DFT results

formula; space group; system; method; result; measured
hexagonal CaLuBe₂B₂; P6̄m2; -; r²SCAN; formation energy -0.06 eV/atom; -
orthorhombic BiSBr; Pnma; -; r²SCAN+D4; formation energy -0.61 eV/atom; formation enthalpy = -168 kJ/mol (give or take 0.02, at 298 K, from decomposition pressures)
monoclinic SbOCl; P2₁/m; -; HSE06+D3; formation energy -1.18 eV/atom; SbOCl (P21/c): formation enthalpy = -374 kJ/mol (single crystal, 298 K)
SrCa2Sb2; P-3m1; -; r²SCAN+rVV10; "lowest optical vibration at Γ 76 cm⁻¹; highest vibration at Γ, with the longitudinal shift 215 cm⁻¹; mean frequency of the polar vibrations 119 cm⁻¹"; -
rhombohedral BaMg₂(AsO₄)₂; R3̄; -; r²SCAN; "density 4.55 g/cm³; energy above competing phases -21 meV/atom; cohesive energy 4.96 eV/atom"; -
monoclinic SrCaAs₂O₇; P2₁/c; -; r²SCAN; formation energy -2.27 eV/atom; -
orthorhombic BaGeN₂; Cmce; -; r²SCAN; "density 5.96 g/cm³; energy above competing phases -87 meV/atom; cohesive energy 4.56 eV/atom"; -
Li5CdO3; P2/c; -; HSE; magnetic moment 0.00 μB/atom; -
rhombohedral NaRuBr₃; R3̄; -; r²SCAN+rVV10; "density 4.97 g/cm³; energy above competing phases 147 meV/atom; cohesive energy 3.24 eV/atom"; -
tetragonal LuOI; P4/nmm; -; r²SCAN; "density-of-states mass of the electrons 4.80 mₑ; electron mass in the lightest direction 1.54 mₑ; electron mass in the heaviest direction 5.13 mₑ; electrons' distance to the next band at their edge 0.00 eV; density-of-states mass of the holes 3.63 mₑ; hole mass in the lightest direction 0.47 mₑ"; -
WS4; C2; -; r²SCAN+D4, averaged at 300 K; mean hole mass 1.68 mₑ; -
monoclinic LiCdBSe₃; Cc; -; r²SCAN; volume 23.5 Å³/atom; -
tetragonal ThSiSe; I4/mmm; -; r²SCAN+rVV10; formation energy -1.37 eV/atom; -
triclinic La₂ZnSi₃O₁₀; P1̄; -; r²SCAN; static dielectric constant 17.7; -
beta-GaSe; P6₃/mmc; -; r²SCAN+rVV10; calculated least direct gap 1.39 eV; smallest direct gap = 1.97 eV (powder, diffuse reflectance)
Pd2BiSb; P-6m2; wavelength: 633, thickness: 10; PBEsol, from the optical spectrum; plasma energy of the free electrons 6.83 eV; -
monoclinic NbBr₂F; C2/m; -; rev-vdW-DF2; formation energy -1.57 eV/atom; -
RbCdF3; Pm-3m; -; r²SCAN+rVV10; formation energy -2.74 eV/atom; -
rhombohedral LaIn₃O₆; R3̄; -; a calculation of effective masses (r²SCAN on HSE06's structure, without spin-orbit coupling); "hole mass in the lightest direction 3.84 mₑ; hole mass in the heaviest direction 12.33 mₑ; holes' distance to the next band at their edge 0.17 eV; electrons' least distance to the next band, among the states near their edge 2.56 eV; holes' least distance to the next band, among the states near their edge 0.00 eV"; -
monoclinic KPO₂Br₂; C2/c; -; r²SCAN+rVV10; "highest vibration at Γ, without the longitudinal shift 1307 cm⁻¹; strongest Raman line between 120 and 400 cm⁻¹ 299 cm⁻¹; scattering efficiency of the strongest Raman line between 120 and 400 cm⁻¹ 116.9 10⁻⁹ per cm and steradian; scattering efficiency of all the Raman lines between 120 and 400 cm⁻¹, longitudinal ones aside 279.1 10⁻⁹ per cm and steradian; share of the strongest Raman line between 120 and 400 cm⁻¹ in the spectrum's area 26 %"; -
hexagonal Au₂Al₆Si; P6̄2m; wavelength: 633, thickness: 10; PBEsol, from the optical spectrum; plasma energy of the free electrons 6.66 eV; -
tetragonal LaRuSi₃; I4mm; -; GGA-PBEsol; "mean linear thermal expansion at 300 K in the full quasi-harmonic approximation by PBEsol 8.9 10⁻⁶/K; share of the other modes' expansion at 300 K that stiffening modes cancel, by PBEsol 0.0 %"; -
K2LiAs; Cmcm; -; r²SCAN+rVV10 with independent particles and r²SCAN+rVV10's gap; "electronic permittivity by independent particles 6.15; spread of the onset of absorption between polarisations 0.07 eV"; -
Li5Mg3Pd5Ge5; R3m; wavelength: 532, thickness: 10; PBEsol, for the best-conducting or the mean polarisation; energy of the lowest plasmon for the best-conducting or the mean polarisation 2.57 eV; -